1. Y2O2Te (I4/mmm): hybrid DFT (HSE06) theoretical band gap 1.66 eV
2. Nb4Mo3Ni2 (P-3m1), -2.25% uniaxial strain along [1-100]: hybrid DFT (HSE06) theoretical band gap 0.00 eV
3. Sr3Al3Si2SbO14 (P321), +1.5% (0001) biaxial strain, out-of-plane dimension fixed: RS-DDH theoretical band gap 7.26 eV
4. O1-NiO2 (P-3m1), +3% uniaxial strain along [0001], other dimensions held: DFT (PBEsol) theoretical band gap 0.99 eV
5. C20H16Br2 (P-1), under an applied pressure of 1.5 GPa: r²SCANh theoretical band gap 3.98 eV
6. ordered Hf0.25Zr0.75Se3 (Cm), +3% strain applied along the [010] axis: r²SCANh theoretical band gap 1.39 eV
7. Sc3GaAl4N8 (Cm), (010) plane strained biaxially by +1%: GW (G0W0 from r²SCAN) theoretical band gap 4.35 eV
8. NaIn3As2Se2 (P-4m2): PBE0 theoretical band gap 1.76 eV
9. CoFe3 (R-3m): LAK theoretical band gap 0.00 eV
10. Ag2GeSiTe4 (Fmm2): HSE12s theoretical band gap 0.54 eV
11. CoCuAgAl3 (I4/mmm): DFT (LDA) theoretical band gap 0.00 eV
12. Sr4AgCu3 (Pmm2): vdW-DF theoretical band gap 0.00 eV
13. Ag4Ge2S4TeSe (Cm), (001) plane strained biaxially by -1%: evGW0@r²SCAN theoretical band gap 1.41 eV
14. HfPtSe4 (P1): LC-ωPBE theoretical band gap 5.16 eV
15. orthorhombic perovskite CdTiO3 (Pnma), +1.6% strain applied along the [001] axis: M08-SO theoretical band gap 6.89 eV; vs measured: unstrained CdTiO3 (Pnma): band gap 2.8 eV (powder, diffuse reflectance)
16. antifluorite Rb2O (Fm-3m), at 1 GPa: GW (G0W0 from HSE06) theoretical band gap 3.39 eV
17. BN (F-43m), +2% (111) biaxial strain, out-of-plane dimension fixed: PBE0 theoretical band gap 6.49 eV; vs measured: unstrained BN (zincblende, F-43m): band gap 6.22 eV
18. Al5Ga3P4As4 (P1), -3% strain applied along the [100] axis: mBEEF theoretical band gap 0.00 eV
19. Ba3Sr5Ti8O24 (P4/mmm), (110) plane strained biaxially by +3%: B3LYP theoretical band gap 3.48 eV
20. Au4Ga (I-42m): v2-sregTM theoretical band gap 0.00 eV
21. BaCoO2 (Cmme), -0.75% biaxial strain in the (010) plane: PBEsol+DMFT theoretical band gap 2.81 eV
22. Ag2FeGeSe4 (Pmn21): hybrid DFT (HSE06) (remark: not the ground state) theoretical band gap 0.87 eV
23. Ni2CuSn (Amm2): SCAN theoretical band gap 0.00 eV
24. Sc2MnNi3 (Cmmm), -0.8% uniaxial strain along [001]: PBEsol+DMFT theoretical band gap 0.00 eV